When the copper indium gallium oxide Cu2InGaO4 (Pmma) (under uniaxial strain of +4.5% in the [001] direction) is calculated with PBE, the distance from Cu to its farthest first-shell neighbor is 1.863 angstrom and the average strain perpendicular to the loading direction is -1.047 %. When the manganese tin tantalum oxide MnSnTa2O8 (C2/m) (+2.4% equibiaxial strain in (100)) is calculated with B3LYP, the largest local spin magnetic moment μ_spin is 4.535 μB. We ran PBE on Mn2Rh3Ga2As (Pbam) and found that its net spin moment is 0.78 Bohr magnetons per atom. We ran PET-OMat-S+D3(BJ) (machine-learned potential) on SiGe (P3m1) (+0.5% uniaxial strain along [1-100]) and found that its mean atomic volume is 21.4 Å³ per atom. When the chromium iron nitride CrFeN2 (P-4m2) is calculated with PBEsol, the net spin moment is 0.12 Bohr magnetons per atom. We ran PBEsol on the yttrium scandium indium nitride YSc2In2N5 (R-3m) and found that its enthalpy of formation is -1.13 eV per atom. When the titanium tungsten silicide TiWSi4 (Amm2) (+1.6% equibiaxial strain in (001)) is calculated with PBE, the calculated bandgap is 0.00 eV. When wurtzite zinc(II) sulfide (-0.8% equibiaxial strain in (0001)) is calculated with PBE, the mean atomic volume is 19.9 Å³ per atom. Measurements on unstrained ZnS (P63mc) find a volume of 19.81 Å³/atom (diffraction). We ran GLLB-SC on SiMoN2Cl4 (Amm2) and found that its calculated bandgap is 3.14 eV. When cobalt monoaluminide (CoAl) (P213) (+2.4% equibiaxial strain in (111)) is calculated with PET-OMat-S (machine-learned potential), the E_strain is 10.14 meV atom⁻¹ and the mean in-plane normal stress in the tension-positive convention is 5.405 GPa. When Ga2Al2P3As (Amm2) (under uniaxial strain of -1.2% in the [010] direction) is calculated with PBEsol+D3, the mean atomic volume is 20.7 Å³ per atom. When W2NbGeSi5 (I4mm) is calculated with PET-MAD-S 1.6 (machine-learned potential), the Hill shear modulus is 157.6 GPa, the E_Hill is 367.2 GPa, the C11 is 322.1 GPa, the C12 is 105.0 GPa, the C13 is 90.63 GPa and the C33 is 438.6 GPa. We ran PET-MAD-S 1.6 (machine-learned potential) on the indium gallium antimonide In2GaSb3 (I-4m2) and found that its enthalpy of formation is -0.22 eV per atom. When Ba2LaSbO6 (R-3) is calculated with PBE, the mean atomic volume is 16.5 Å³ per atom. When the titanium tantalum carbide TiTaC2 (P4/mmm) is calculated with r2SCAN, the compression modulus is 305 GPa. When the nickel tin bismuth antimonide Ni6Sn2BiSb (Pmm2) is calculated with MACE-MPA-0 (machine-learned potential), the Hill shear modulus is 45.98 GPa, the E_Hill is 121.5 GPa, the Voigt-Reuss-Hill Poisson ratio ν_VRH is 0.322, the v_L (polycrystal) is 4.323 km s⁻¹, the v_t (polycrystal) is 2.216 km s⁻¹ and the elastic-constant Debye temperature T_D is 291.3 K. We ran SCAN on Sr2SnTiO6 (P4/mmm) (remark: doubtful: it includes the strain energy of another functional's geometry) and found that its enthalpy of formation is -3.00 eV per atom. When GeSiO4 (I-4) (-3% [100] uniaxial strain, lateral dimensions fixed) is calculated with PBE (remark: doubtful), the directional harmonic mean hole mass ⟨1/m_h*⟩⁻¹ is 6.668 m_e. We ran GW (G0W0 from PBE) on the scandium gallium oxide ScGaO3 (R3c) (-3% [0001] uniaxial strain, lateral dimensions fixed) and found that its calculated bandgap is 5.89 eV. We ran PBE on the cadmium zinc tin oxide Cd3ZnSn2O8 (Pm) and found that its calculated smallest direct gap is 0.606 eV. We ran PET-OMAD-S (machine-learned potential) on K2Be2AsBi (P-6m2) and found that its frequency of the lowest Γ-point optical mode (negative values denote imaginary frequencies) is 44.56 1/cm. When zinc silicon nitride (ZnSiN2) (P3m1) is calculated with PET-OMAD-S (machine-learned potential), the frequency of the lowest Γ-point optical mode (negative values denote imaginary frequencies) is 174.0 1/cm. When Cd4Mn2Se3Te3 (Pm) (-3.6% equibiaxial strain in (001)) is calculated with PBE, the net spin moment is 0.83 Bohr magnetons per atom. We ran PBE on Hf2SnGeO8 (Cmmm) (+1% biaxial strain in the (001) plane) and found that its calculated bandgap is 1.78 eV.